Simulation summary

- ordered Mg$_{0.4}$Cd$_{0.6}$S (No. 166): r2SCAN+SOC mean atomic volume 19.2 Å³/atom
- Ti$_5$TaC$_4$Si$_2$ (No. 156): DFT (PBEsol) mean atomic volume 11.9 Å³/atom
- InAuHf (No. 216): hybrid DFT (HSE06) mean atomic volume 22.2 Å³/atom
- ordered Sr$_{0.75}$Ca$_{0.25}$Te (No. 65): DFT (r2SCAN) mean atomic volume 36.4 Å³/atom
- Mo$_2$Nb (No. 69): PET-OMAD-S (machine-learned potential) mean atomic volume 16.0 Å³/atom
- Ca$_2$PH (No. 164): DFT (PBEsol) mean atomic volume 22.9 Å³/atom
- Sn3Ge2C (I-4m2): SevenNet-0 (machine-learned potential) (remark: doubtful: it relaxed to a cell whose proportions differ from the given one's by over 8%) mean atomic volume 24.4 Å³/atom
- LaGaSe2 (Pmn21): PET-OMat-S (machine-learned potential) mean atomic volume 25.3 Å³/atom
- Cu$_2$AgPS$_4$ (No. 31): DFT (PBEsol) mean atomic volume 17.9 Å³/atom
- Mg$_2$GeO$_4$ (magnesium orthogermanate) (No. 70): DFT (r2SCAN) mean atomic volume 11.1 Å³/atom [lab value: Mg2GeO4 (Fd-3m): volume 10.01 Å³/atom (diffraction)]
- CuIrZr$_4$ (No. 65): rev-vdW-DF2 mean atomic volume 19.1 Å³/atom
- ZnLa$_2$Ca (No. 123), -1.6% isotropic strain within the (100) plane: hybrid DFT (HSE06) mean atomic volume 33.7 Å³/atom
- Ag$_4$Zn$_4$Ge (No. 139): DFT (r2SCAN) mean atomic volume 16.0 Å³/atom
- AlGa$_2$BP$_4$ (No. 38), uniaxial [010] strain of -3%: r2SCAN+D4 mean atomic volume 17.6 Å³/atom
- CaZrSb2 (Cm): DFT (r2SCAN) mean atomic volume 28.7 Å³/atom
- Mo$_5$La (No. 123): optB88-vdW mean atomic volume 18.3 Å³/atom
- wurtzite BeO (P63mc), +1.2% uniaxial strain along [1-100]: DFT (PBEsol) mean atomic volume 6.9 Å³/atom [lab value: unstrained BeO (P63mc): volume 6.90 Å³/atom (diffraction)]
- MnCoO$_3$ (No. 146): DFT (PBEsol) mean atomic volume 8.6 Å³/atom
- AlFeCr$_2$ (No. 47): DFT (PBEsol) (remark: doubtful) mean atomic volume 11.5 Å³/atom
- Pb$_4$Se$_2$STe (No. 8): optB88-vdW mean atomic volume 31.6 Å³/atom
- D03-ordered triiron aluminide, +2.4% isotropic strain within the (111) plane: PET-OMat-S (machine-learned potential) mean atomic volume 12.2 Å³/atom
- Ba2CaMgC4O12 (Pm): DFT (r2SCAN) mean atomic volume 12.7 Å³/atom
- ZnIrLaCa (No. 38): PET-MAD-S 1.6 (machine-learned potential) mean atomic volume 24.3 Å³/atom
- ordered Cu$_5$Sn$_{0.5}$Ge$_{0.5}$ (No. 12), under 6 GPa pressure: DFT (PBEsol) mean atomic volume 12.0 Å³/atom